DFT results

formula & symmetry & method & remark & result & experimental value \\
\hline
Mg2HfO4 & I4/mmm & HSE06 & - & calculated least direct gap 5.98 eV; density 6.10 g/cm³; energy above competing phases 134 meV/atom & - \\
PbO & I41/a & HSE06 & - & calculated least direct gap 3.24 eV; density 7.32 g/cm³; energy above competing phases 38 meV/atom & PbO (P4/nmm): smallest direct gap 2.84 eV (300 K, optical absorption); PbO (litharge (tetragonal), P4/nmm): density 9.3 g/cm³ \\
BiY$_{2}$TlO$_{7}$ & C222$_{1}$, no. 20 & HSE06 & - & calculated least direct gap 1.94 eV & - \\
Y2Ti3O7S2 & Cmc21 & HSE06 & - & calculated least direct gap 2.01 eV; density 4.01 g/cm³ & - \\
Ca$_{12}$Te$_{4}$O$_{25}$ & P1, no. 1 & HSE06 & - & calculated least direct gap 4.66 eV; calculated band gap with spin-orbit coupling 4.61 eV & - \\
Hf$_{2}$LuCsO$_{6}$ & Pmm2, no. 25 & r2SCAN & - & calculated least direct gap 4.34 eV & - \\
RuIn$_{6}$Si$_{2}$O$_{8}$ & Fm$\bar{3}$m, no. 225 & HSE06 & - & calculated least direct gap 1.37 eV; calculated band gap with spin-orbit coupling 1.01 eV & - \\
Sr$_{3}$NaSiS$_{3}$ & I$\bar{4}$3m, no. 217 & HSE06 & - & calculated least direct gap 2.39 eV; calculated band gap with spin-orbit coupling 2.21 eV & - \\
Cu2SiO3 & Pnma & HSE06 & - & calculated least direct gap 2.94 eV & - \\
Y2Te2S & R-3m & HSE06+D3 & - & calculated least direct gap 1.44 eV; calculated band gap with spin-orbit coupling 0.54 eV; density 5.44 g/cm³; energy above competing phases 174 meV/atom & - \\
BaLa2ZnTe5 & I4/mcm & HSE06 & - & calculated least direct gap 0.75 eV & - \\
PdMgSm$_{2}$O$_{6}$ & P2$_{1}$/c, no. 14 & HSE06 & 4f levels left out & calculated least direct gap 3.42 eV; calculated band gap with spin-orbit coupling 3.38 eV & - \\